{"compound": "CaSnZnCdO4", "space_group": "Pm", "method": "DFT-PBEsol", "remark": "doubtful: the cell and its end members may not have kept one structure", "energy relative to the composition-weighted average of CaSnZn2O4 and CaSnCd2O4 in their Pmm2 forms [meV/atom]": -36.83}
{"compound": "Ni2Pd5", "space_group": "I4/mmm", "method": "DFT-PBEsol", "near-Fermi-level density of states (DOS, window half-width ≈ 0.4 eV) [states/eV per atom]": 1.616, "degree of spin polarisation around E_F [%]": -28.19, "maximum local spin moment [Bohr magnetons]": 0.793}
{"compound": "In4ZnPd", "space_group": "P4/mmm", "method": "hybrid DFT (HSE06)", "near-Fermi-level density of states (DOS, window half-width ≈ 0.4 eV) [states/eV per atom]": 0.284}
{"compound": "stannite CdCu2GeSe4", "method": "r2SCAN0", "calculated largest E_g near the Fermi energy [eV]": 1.754, "calculated energy gap between occupied and unoccupied states [eV]": 1.754, "experiment": "band gap 1.2 eV (tetragonal stannite, single crystal, 300 K, optical absorption)"}
{"compound": "In2Cu2AgNi(11-20) surface", "space_group": "P3m1", "system": "slab thickness = 8.8 Å", "method": "HISS", "WF [eV]": 4.47}
{"compound": "PtRu", "space_group": "C2/m", "system": "substitutional palladium on the platinum site, 1 out of 18", "method": "DFT (r2SCAN)", "energy of substitution [eV]": 0.07}
{"compound": "NpSi2", "space_group": "C2/c", "system": "substitutional tantalum on the neptunium site, 1 out of 8", "method": "DFT (LDA)", "remark": "doubtful: it includes the strain energy of another functional's geometry", "energy of substitution [eV]": 0.83}
{"compound": "LiCsTeCl6", "space_group": "P312", "system": "neutral chlorine interstitial, 27-atom cell, μ_i = μ_i(pure element)", "method": "DFT (r2SCAN)", "remark": "doubtful: the cell, or its vacuum, may be too small for this result", "energy of formation [eV]": 0.70}
{"compound": "ZnCd2MgTe2S2", "space_group": "Cmm2", "method": "DFT (LDA)", "volume [Å³/atom]": 26.6}
{"compound": "AlRuMo", "space_group": "I4mm", "method": "DFT (r2SCAN)", "a-axis lattice constant [Å]": 2.950, "cell parameter along the c axis [Å]": 9.776}
{"compound": "Ni3Pt4Co3Fe6", "space_group": "Cmmm", "system": "substitutional chromium on the iron site (next to 2 Co, 4 Fe, 2 Ni and 4 Pt), 1 out of 12", "method": "SOGGA11", "remark": "doubtful", "near-Fermi-level density of states (DOS, window half-width ≈ 0.4 eV) [states/eV per atom]": 0.993, "degree of spin polarisation around E_F [%]": -43.52, "net magnetic moment of the simulation cell (spin only) [Bohr magnetons]": 43.88, "maximum local spin moment [Bohr magnetons]": 2.785}
{"compound": "Ca2MgO3", "space_group": "Immm", "system": "(100) surface, 9.7 Å film", "method": "hybrid DFT (HSE06)", "calculated lowest direct bandgap [eV]": 3.244}
{"compound": "AlZn2Ca4(0001) surface", "space_group": "R-3m", "system": "slab thickness = 8.4 Å", "method": "DFT-PBEsol", "E_surf [J/m^2]": 0.45}
{"compound": "La2Sr", "system": "slab model of the (110) surface, around 8 angstroms thick, outermost strontium swapped out for barium", "method": "WC", "WF [eV]": 1.38}
{"compound": "Lu4Zr3TiO14", "space_group": "R-3m", "method": "MACE-MPA-0 (machine-learned potential)", "θ_D from the mean sound velocity [K]": 497.2}
{"compound": "CdCaK2Sb2", "space_group": "P-4m2", "system": "substitutional bismuth on the cadmium site, 1 out of 4", "method": "hybrid DFT (HSE06)", "calculated largest E_g near the Fermi energy [eV]": 0.351, "calculated energy gap between occupied and unoccupied states [eV]": 0.000}
{"compound": "Y4CSn2", "space_group": "I4/mmm", "system": "(100) surface, 9.5 Å film", "method": "DFT (r2SCAN)", "average nearest-neighbor distance ⟨d_NN⟩ [Å]": 2.652, "slab thickness d between the centres of the outermost atoms [Å]": 7.603, "shortest interatomic contact [Å]": 2.395}
{"compound": "In4Au8Zr7Hf", "space_group": "Amm2", "method": "r2SCAN+rVV10", "volume [Å³/atom]": 20.0}
{"compound": "InAuBa2O4", "space_group": "P4/mmm", "system": "neutral gold vacancy defect, 32-atom cell, μ_i = μ_i(pure element)", "method": "DFT (LDA)", "remark": "doubtful: it includes the strain energy of another functional's geometry", "energy of formation [eV]": 1.83}
{"compound": "VHfS2Se2", "space_group": "Pm", "system": "freestanding sheet, 1-layer-thick film", "method": "r2SCAN+D3(BJ)", "total magnetic moment per atom [μB/atom]": 0.18}
{"compound": "BiSc2S(11-20) surface", "space_group": "R-3m", "system": "slab thickness = 3.8 Å", "method": "HLE17", "near-Fermi-level density of states (DOS, window half-width ≈ 0.2 eV) [states/eV per atom]": 0.735}
{"compound": "Ga6Se5S", "space_group": "Cm", "system": "freestanding sheet, 1-layer-thick film", "method": "rVV10", "formation energy [eV atom⁻¹]": -0.52}
{"compound": "La3PSe2(001) surface", "space_group": "Immm", "system": "slab thickness = 6.4 Å", "method": "DFT (LDA)", "remark": "doubtful: it includes the strain energy of another functional's geometry", "E_surf [J/m^2]": 0.94}
{"compound": "InAlGa2P3Sb", "space_group": "Pm", "method": "DFT-PBEsol", "arithmetic mean of the Voigt and Reuss shear moduli [GPa]": 37.65, "polycrystalline Young's modulus (Hill) [GPa]": 95.70, "maximum phonon frequency at Γ (simulation cell) [1/cm]": 379.7, "energy relative to the composition-weighted average of InGa3P3Sb and InAl3P3Sb in their Pm forms [meV/atom]": -13.05, "ν_VRH": 0.271, "empirically estimated Vickers hardness [GPa]": 5.685}